In experiments on LuH2 (Fm-3m), the Debye temperature is 361 K. When fluorite-type lutetium dihydride (#225) is calculated with rev-vdW-DF2, the longitudinal sound velocity is 4.31 km s⁻¹, the transverse sound speed c$_{T}$ is 2.54 km s⁻¹ and the Debye temperature θ$_{D}$ is 380 K.

When La2Zr2O7 (Fd-3m) is measured, the bulk modulus is 168 GPa (powder, synchrotron XRD in a diamond anvil cell). When pyrochlore-type lanthanum zirconate is calculated with r²SCAN+D4, the bulk modulus B is 171 GPa.

When Ta4AlC3 (P63/mmc) is measured, the shear modulus is 132 GPa (β, 413 MAX phase), the Young's modulus is 324 GPa (β, 413 MAX phase) and the Poisson's ratio is 0.23 (β). We ran rev-vdW-DF2 on Ta4AlC3 (P63/mmc) and found that its G$_{iso}$ is 151 GPa, its polycrystalline Young's modulus E is 376 GPa, its ν (polycrystalline) is 0.244, its elastic stiffness coefficient c$_{11}$ is 462 GPa, its elastic stiffness coefficient c$_{12}$ is 136 GPa and its elastic stiffness coefficient c$_{13}$ is 145 GPa.

When K2ReH9 (P-62m) is measured, a = 9.599, c = 5.549 Å (diffraction). When K2ReH9 (P-62m) is calculated with PBE0, the length of lattice vector a is 9.549 Å and the c is 5.576 Å.

Experimentally, CuSbS2 (Pnma) has an optical gap of 1.4 eV (taken as an indirect edge, at an unstated temperature, by diffuse reflectance, on a powder). We ran r²SCANh on chalcostibite CuSbS2 (Pnma) and found that its theoretical band gap is 1.52 eV.

Measurements on NbC (Fm-3m) find a formation enthalpy of -134.9 kJ/mol, or -0.6991 eV/atom (298 K). We ran HSE on rock-salt niobium carbide (#225) and found that its heat of formation is -0.66 eV per atom.

Experiment gives AuI (P42/ncm) a formation enthalpy of 0 eV/atom (powder, 298.15 K, evaluated thermochemical table). We ran vdW-DF2 on gold(I) iodide (#138) (remark: it relaxed far from the starting structure) and found that its heat of formation is -0.16 eV per atom.

When PbF2 (Fm-3m) is measured, the highest zone-centre phonon is 257 cm⁻¹ (300 K, Raman scattering). When PbF2 (Fm-3m) is calculated with GGA-PBE (remark: without LO-TO splitting), the maximum zone-center phonon frequency (no LO-TO splitting) is 236 cm-1.